Calculations on InI (Cmcm) with DFT-r2SCAN yield an atomic volume of 37.9 Å^3/atom. Measurements on InI (Cmcm) find a volume of 37.20 Å³/atom (diffraction).